Within PET-OMat-S+D3(BJ) (machine-learned potential), BrF3 (Cmc21) (remark: doubtful: it relaxed to a cell whose proportions differ from the given one's by over 8%) is found to have a volume of 16.6 Å³/atom. In experiments on it, the volume is 16.07 Å³/atom (diffraction).